HSE06+D3 predicts that C6H8B2O4 (P-1) (-1.2% biaxial strain in the (010) plane) has a lattice constant a of 4.857 Å, a lattice constant b of 5.355 Å, a lattice constant c of 7.173 Å, a density of 1.551 g/cm³, a mean distance to the nearest neighbour of 1.102 Å and a shortest distance from B to its first shell of neighbours of 1.364 Å. When C6H8B2O4 (P-1) is measured, a = 4.989, b = 5.305, c = 7.368 Å (293 K, X-ray diffraction, on the paper's own axes). r2SCAN gives Zr2TiCo2Si3 (Cmc21) (+2% biaxial strain in the (001) plane) a lattice constant a of 3.830 Å, a lattice constant b of 10.13 Å, a lattice constant c of 12.54 Å, a density of 5.905 g/cm³, a mean distance to the nearest neighbour of 2.435 Å and a shortest distance from Si to its first shell of neighbours of 2.255 Å. r2SCAN predicts that trigonal In2Ga4PSb5 (No. 156) has a lattice constant a of 4.347 Å, a lattice constant c of 21.62 Å, a density of 5.391 g/cm³ and a mean distance to the nearest neighbour of 2.643 Å. HSE06 gives orthorhombic Mg2InSbN4 (No. 31) a lattice constant a of 6.821 Å, a lattice constant b of 5.937 Å, a lattice constant c of 5.474 Å, a density of 5.112 g/cm³ and a mean distance to the nearest neighbour of 2.032 Å. r2SCAN gives tetragonal Sc3TiPd4 (No. 139) a lattice constant a of 4.629 Å, a lattice constant c of 13.02 Å, a density of 7.245 g/cm³, a mean distance to the nearest neighbour of 2.801 Å, a shortest distance from Pd to its first shell of neighbours of 2.782 Å and a longest distance from Pd to its first shell of neighbours of 3.421 Å. r2SCAN gives rhombohedral LaYSbBi (No. 160) (ε_[11-20] = -2%, uniaxial) a lattice constant a of 4.549 Å, a lattice constant c of 22.44 Å, a density of 7.008 g/cm³, a mean distance to the nearest neighbour of 3.166 Å, a shortest distance from Bi to its first shell of neighbours of 3.169 Å and a longest distance from Bi to its first shell of neighbours of 3.299 Å. PBEsol predicts that tetragonal MgMnSi (No. 129) has a lattice constant a of 3.785 Å, a lattice constant c of 6.326 Å, a density of 3.933 g/cm³, a mean distance to the nearest neighbour of 2.499 Å, a shortest distance from Si to its first shell of neighbours of 2.364 Å and a longest distance from Si to its first shell of neighbours of 2.364 Å. r2SCAN gives monoclinic Fe2Pt3Ni2 (No. 8) a lattice constant a of 8.739 Å, a lattice constant b of 2.711 Å, a lattice constant c of 7.877 Å, a density of 14.53 g/cm³, a mean distance to the nearest neighbour of 2.542 Å and a β of the conventional cell of 94.08 °. r2SCAN gives tetragonal Cu5SnSi (No. 123) a lattice constant a of 3.980 Å, a lattice constant c of 6.141 Å, a density of 7.929 g/cm³, a mean distance to the nearest neighbour of 2.455 Å, a shortest distance from Cu to its first shell of neighbours of 2.367 Å and a longest distance from Cu to its first shell of neighbours of 3.071 Å. r2SCAN gives monoclinic Pd5Si2 (No. 15) (external pressure of 4 GPa) a lattice constant a of 12.79 Å, a lattice constant b of 5.842 Å, a lattice constant c of 5.446 Å, a density of 9.683 g/cm³, a mean distance to the nearest neighbour of 2.356 Å and a shortest distance from Si to its first shell of neighbours of 2.348 Å. rev-vdW-DF2 gives monoclinic nickel gallium sulfide (NiGa2S4) (No. 12) (biaxially strained by -4.5% in the (001) plane) a lattice constant a of 5.988 Å, a lattice constant b of 3.447 Å, a lattice constant c of 12.33 Å, a density of 4.260 g/cm³, a mean distance to the nearest neighbour of 2.271 Å and a shortest distance from Ga to its first shell of neighbours of 2.244 Å. r2SCAN predicts that Hf6Zn4InPb (I4/mmm) (+2% biaxial strain in the (001) plane) has a lattice constant a of 4.447 Å, a lattice constant c of 23.68 Å, a density of 11.73 g/cm³, a mean distance to the nearest neighbour of 2.894 Å, a shortest distance from Pb to its first shell of neighbours of 3.145 Å and a longest distance from Pb to its first shell of neighbours of 3.222 Å. r2SCAN gives monoclinic HfTi2N3 (No. 12) a lattice constant a of 9.715 Å, a lattice constant b of 4.348 Å, a lattice constant c of 6.160 Å, a density of 8.498 g/cm³, a mean distance to the nearest neighbour of 2.118 Å and a β of the conventional cell of 108.2 °. HSE06 gives monoclinic Zn4Sn3SiP8 (No. 5) (biaxially strained by +1.2% in the (001) plane) a lattice constant a of 8.010 Å, a lattice constant b of 11.26 Å, a lattice constant c of 7.867 Å, a density of 4.184 g/cm³, a mean distance to the nearest neighbour of 2.376 Å and a shortest distance from Sn to its first shell of neighbours of 2.492 Å. r2SCAN gives orthorhombic CrRu2MgZn (No. 59) (biaxially strained by +2.25% in the (100) plane) a lattice constant a of 2.896 Å, a lattice constant b of 16.55 Å, a lattice constant c of 5.991 Å, a density of 7.954 g/cm³, a mean distance to the nearest neighbour of 2.583 Å and a shortest distance from Cr to its first shell of neighbours of 2.514 Å. PBEsol predicts that tetragonal PrCoSi (No. 129) has a lattice constant a of 3.936 Å, a lattice constant c of 6.761 Å, a density of 7.227 g/cm³ and a mean distance to the nearest neighbour of 2.522 Å. Experiment gives it a = 4.035, c = 6.934 Å (PbFCl type). r2SCAN+D3(BJ) predicts that monoclinic Bi4SSeTe4 (No. 8) has a lattice constant a of 20.36 Å, a lattice constant b of 4.294 Å, a lattice constant c of 7.433 Å, a density of 7.503 g/cm³, a mean distance to the nearest neighbour of 2.972 Å and a β of the conventional cell of 97.06 °. r2SCAN gives orthorhombic Cd4SeTeS2 (No. 38) a lattice constant a of 4.332 Å, a lattice constant b of 8.661 Å, a lattice constant c of 12.19 Å, a density of 5.230 g/cm³, a mean distance to the nearest neighbour of 2.607 Å and a shortest distance from Se to its first shell of neighbours of 2.662 Å. r2SCAN gives tetragonal molybdenum monoboride (MoB) (No. 141) a lattice constant a of 3.115 Å, a lattice constant c of 16.97 Å, a density of 8.613 g/cm³, a mean distance to the nearest neighbour of 2.089 Å, a shortest distance from Mo to its first shell of neighbours of 2.313 Å and a longest distance from Mo to its first shell of neighbours of 2.509 Å. When it is measured, a = 3.11, c = 16.97 Å (α, MoB type) and the density is 8.77 g/cm³ (tetragonal, X-ray density). r2SCAN gives orthorhombic Cu4InGaAl2S8 (No. 38) (ε_[100] = -2%, uniaxial) a lattice constant a of 7.387 Å, a lattice constant b of 7.532 Å, a lattice constant c of 10.87 Å, a density of 4.115 g/cm³, a mean distance to the nearest neighbour of 2.284 Å and a shortest distance from In to its first shell of neighbours of 2.454 Å. PBEsol predicts that monoclinic Ti3VO8 (No. 6) has a lattice constant a of 5.898 Å, a lattice constant b of 3.711 Å, a lattice constant c of 8.944 Å, a density of 2.736 g/cm³, a mean distance to the nearest neighbour of 1.810 Å and a β of the conventional cell of 90.89 °. r2SCAN predicts that monoclinic Hf3ZrPd4Ge4 (No. 6) has a lattice constant a of 6.665 Å, a lattice constant b of 3.939 Å, a lattice constant c of 7.704 Å, a density of 11.03 g/cm³, a mean distance to the nearest neighbour of 2.607 Å and a β of the conventional cell of 90.04 °. r2SCAN gives orthorhombic indium monosulfide (InS) (No. 58) a lattice constant a of 4.702 Å, a lattice constant b of 10.67 Å, a lattice constant c of 3.963 Å, a density of 4.908 g/cm³, a mean distance to the nearest neighbour of 2.525 Å and a shortest distance from S to its first shell of neighbours of 2.525 Å. Measurements on it find a = 4.443, b = 10.642, c = 3.94 Å (diffraction, on the paper's own axes) and a density of 5.2 g/cm³ (orthorhombic, 298 K). r2SCAN predicts that triclinic Ba2SiGeTe6 (No. 1) has a lattice constant a of 5.772 Å, a lattice constant b of 8.147 Å, a lattice constant c of 8.294 Å, a density of 4.973 g/cm³ and a mean distance to the nearest neighbour of 2.736 Å. HSE06+D3 predicts that orthorhombic CH4P2S (No. 18) (external pressure of 0.5 GPa) has a lattice constant a of 4.125 Å, a lattice constant b of 9.594 Å, a lattice constant c of 6.287 Å, a density of 1.469 g/cm³, a mean distance to the nearest neighbour of 1.466 Å and a mean distance from the S site to its first shell of neighbours of 1.627 Å. r2SCAN gives La3Au3Sb4 (I-43d) a lattice constant a of 10.21 Å, a density of 9.341 g/cm³ and a mean distance to the nearest neighbour of 2.936 Å. r2SCAN predicts that tetragonal Y3ZrRh4 (No. 123) (biaxially strained by +1% in the (001) plane) has a lattice constant a of 3.383 Å, a lattice constant c of 13.73 Å, a density of 8.128 g/cm³, a mean distance to the nearest neighbour of 2.901 Å, a shortest distance from Y to its first shell of neighbours of 2.938 Å and a longest distance from Y to its first shell of neighbours of 3.466 Å. r2SCAN gives orthorhombic SrCuZnAs2 (No. 22) (chemically ordered, I-4m2) a lattice constant a of 5.673 Å, a lattice constant b of 5.681 Å, a lattice constant c of 12.72 Å, a density of 5.936 g/cm³ and a mean distance to the nearest neighbour of 2.663 Å. PBEsol predicts that orthorhombic CuAlSTe (No. 24) has a lattice constant a of 5.622 Å, a lattice constant b of 5.647 Å, a lattice constant c of 11.18 Å, a density of 4.683 g/cm³ and a mean distance to the nearest neighbour of 2.373 Å. HSE06 predicts that rhombohedral AcCd2BiO6 (No. 146) has a lattice constant a of 5.837 Å, a lattice constant c of 15.51 Å, a density of 8.242 g/cm³, a mean distance to the nearest neighbour of 2.169 Å, a shortest distance from Ac to its first shell of neighbours of 2.418 Å and a longest distance from Ac to its first shell of neighbours of 2.591 Å. PBEsol predicts that tetragonal Sr3RuFe2O9 (No. 123) has a lattice constant a of 3.810 Å, a lattice constant c of 11.70 Å, a density of 6.057 g/cm³ and a mean distance to the nearest neighbour of 2.060 Å. r2SCAN gives InAl2GaSb3As (Pm) (+2% biaxial strain in the (001) plane) a lattice constant a of 7.271 Å, a lattice constant b of 4.423 Å, a lattice constant c of 7.418 Å, a density of 4.724 g/cm³, a mean distance to the nearest neighbour of 2.626 Å and a shortest distance from Ga to its first shell of neighbours of 2.622 Å.